- GeP (germanium monophosphide) [C2/m, no. 12], two-dimensional (2D) nanosheet, 3-layer-thick film: LDA electron affinity 4.52 eV
- Bi2S3, sheet: GGA-PBEsol electron effective mass 0.14 m_e
- B2 iron rhodium [Pm-3m, no. 221]: r²SCAN magnetic moment 2.19 μB/atom [experiment: saturation moment per atom = 1.85 μB (CsCl-type, polycrystal, 52.0 at.% Rh; high-temperature ferromagnetic phase, extrapolated to 0 K, magnetization)]
- cubic indium monophosphide [F-43m, no. 216], (110) surface, 6.3 Å thin film: HSE06@PBE ionization potential 5.62 eV [experiment: ionisation energy = 5.77 eV (single crystal, (110) face, 1x1 surface)]
- NiCu₂ [C2/m, no. 12], (100) surface, 7.6 Å thin film: LDA density of states within about 0.2 eV of the Fermi level 1.037 states/eV per atom
- LuNi2B2C [I4/mmm], Fe substituting for Ni, 25% Fe: r²SCAN density of states within about 0.4 eV of the Fermi level 0.241 states/eV per atom
- ordered Hf₀.₇₅Ti₀.₂₅S₂ [P2/m, no. 10]: PBE+D3(BJ) formation energy -1.62 eV/atom
- rhombohedral molybdenum(IV) sulfide, two-dimensional (2D) nanosheet, 3-layer-thick film: rev-vdW-DF2 (remark: doubtful) ionization potential 5.54 eV [experiment: MoS2 (2H monolayer, P63/mmc): ionisation energy = 6.02 eV (monolayer, UPS)]
- delta-TiH2 [Fm-3m], (111) surface, 7.7 Å film: optB88-vdW (remark: doubtful: it includes the strain energy of another functional's geometry) surface energy 1.48 J/m2
- kyanite (Al₂SiO₅) [P-1, no. 2], substitutional Ga impurity at the Si site (site 2 of 2), on 1 of 4 sublattice sites: GGA-PBEsol substitution energy 5.27 eV
- WSeTe, two-dimensional (2D) nanosheet: GGA-PBE (remark: doubtful) electron affinity 3.92 eV
- MgSiO3 [R3c], (11-20) surface, 7.3 Å film: r²SCAN ionization potential 6.92 eV
- B27 titanium monosilicide, (001) surface, 10.0 Å thin film: GGA-PBE work function 4.08 eV
- D022 titanium trialuminide, (100) surface, 7.6 Å thin film: GGA-PBEsol surface energy 1.99 J/m2
- InGa2As3 [Imm2], (100) surface, 4.1 Å film: GGA-PBEsol ionization potential 5.20 eV
- zincblende boron nitride, (110) surface, 3.8 Å thin film: HSE06@PBE calculated smallest direct gap 2.137 eV [experiment: BN (hexagonal (h-BN), P63/mmc): smallest direct gap = 6.45 eV (film, doped, 300 K, photocurrent excitation spectroscopy)]
- LiPd₂BiO₄ [P4/nmm, no. 129]: GGA-PBE formation energy -1.02 eV/atom
- ordered Mg₀.₅Cd₀.₅GeP₂ [I-4, no. 82]: PET-MAD-S 1.6 (machine-learned potential) bulk modulus 68 GPa
- BaSe₃ (barium triselenide) [P-42₁m, no. 113], neutral Se self-interstitial, 32-atom host supercell, Se-rich regime: AM05 (remark: doubtful: it includes the strain energy of another functional's geometry) formation energy 1.14 eV
- MoNi [P4/mmm, no. 123], (110) surface, 11.1 Å thin film: GGA-PBE density of states within about 0.2 eV of the Fermi level 1.025 states/eV per atom
- ordered InTe₀.₅Se₀.₅ [P1, no. 1], neutral Te on the Se site (site 4 of 4), 32-site supercell: PBE+D3(BJ) mean outward shift of the defect site's first shell of neighbours 0.090 Å, largest shift of a host atom 0.116 Å
- ordered WSe₁.₅Te₀.₅ [P3m1, no. 156], substitutional Sb impurity at the Se site (site 2 of 3), 8.33% Sb doping: PBE+D3(BJ) lattice constant a 3.333 Å, lattice constant c 13.07 Å, mean distance from the doped site to its 3 nearest neighbours 2.743 Å, change in volume per atom 0.672 %
- CdSnPBi [R3m, no. 160], (11-20) surface, 6.7 Å thin film: GGA-PBE surface energy 0.41 J/m2
- InGaO₃ [R-3, no. 148], (0001) surface, 18.8 Å thin film: GGA-PBE (remark: doubtful: it includes the strain energy of another functional's geometry) surface energy 1.11 J/m2
- ordered AlAs₀.₇₅P₀.₂₅ [Pm-3m, no. 221]: GFN1-xTB (tight binding) transverse speed of sound in a polycrystal 2.856 km/s, elastic Debye temperature 373.5 K
- TiAl2 [Cmmm]: GGA-PBE (remark: doubtful: it includes the strain energy of another functional's geometry) formation energy -0.43 eV/atom
- zincblende mercury(II) sulfide, (110) surface, 14.6 Å thin film: GGA-PBEsol mean distance to the nearest neighbour 2.504 Å, distance between the film's outermost nuclei 12.81 Å, shortest distance between two atoms 2.468 Å
- PdNiGeSi [Pmc2₁, no. 26]: GGA-PBEsol bulk modulus 164 GPa
- orthorhombic palladium diselenide [Pbca, no. 61], neutral Se vacancy, 24-atom host supercell, Se-rich regime: optB88-vdW (remark: doubtful: it includes the strain energy of another functional's geometry) formation energy 1.29 eV
- ordered In₀.₅Al₀.₂₅Ga₀.₂₅P₀.₇₅As₀.₂₅ [Amm2, no. 38], neutral P vacancy (next to 1 Al, 1 Ga and 2 In), 32-site supercell: GGA-PBEsol (remark: doubtful) net spin moment of the cell 0.329 μB, largest spin moment on one atom 0.043 μB
- Zn2SSe [Pmc21]: r²SCAN (remark: doubtful: it includes the strain energy of another functional's geometry) formation energy -0.92 eV/atom
- Ga₂Te₃ (gallium sesquitelluride) [Cc, no. 9]: PET-OMAD-S (machine-learned potential) bulk modulus 27 GPa